Formula & Space group & Functional & Result & lab value \\
\hline
(001) perovskite HoGaO3 surface & - & DFT-r2SCAN & surface energy γ 1.60 J/m² & - \\
kieserite-type MgSeO4·H2O & - & DFT-PBEsol & E_form -1.39 eV atom⁻¹ & MgSeO4(H2O)1 (phase not stated): formation enthalpy = -1.495 eV/atom (powder, 298.15 K, solution calorimetry) \\
F1 La1 Mg1 O4 Si1 & C2/c, #15 & r2SCAN+U ΔSCF & Stokes shift of the Ce³⁺ emission 0.37 eV & - \\
(011) N4 O1 Ta2 Ti1 surface & Cmcm, #63 & DFT-r2SCAN & surface energy γ 1.22 J/m² & - \\
O48 Ti19 Zn10 & P1, #1 & r2SCANh & net spin moment 0.00 μ_B/atom & - \\
Cs2 Li2 S4 Zr1 & P4_2/mcm, #132 & DFT-r2SCAN & density 3.17 g/cc; signed distance to the hull of all other phases (positive above) 46 meV atom⁻¹; cohesive energy per atom 4.08 eV atom⁻¹ & - \\
As2 Hf1 O7 & Pa-3, #205 & DFT-r2SCAN & average volume per atom 16.9 Å^3/atom & - \\
ordered TlGaSe0.5S1.5 & C2/c, #15 & DFT-r2SCAN & bulk modulus K 31 GPa & - \\
Al3 Ba1 K2 Si3 & P6_3/mcm, #193 & DFT-r2SCAN & density 2.51 g/cc; signed distance to the hull of all other phases (positive above) 46 meV atom⁻¹; cohesive energy per atom 3.38 eV atom⁻¹; density of states at the Fermi level 0.30 per eV per atom & - \\
Cs1 Sc1 Te2 Th1 Y1 & P4mm, #99 & DFT-r2SCAN & E_form -0.99 eV atom⁻¹ & - \\
La1 Nb7 O19 & P321, #150 & DFT-r2SCAN & average volume per atom 12.6 Å^3/atom & volume = 12.58 Å³/atom (diffraction) \\
Hf2 Li2 Mg1 N4 & Pm, #6 & DFT-r2SCAN & average volume per atom 11.0 Å^3/atom & - \\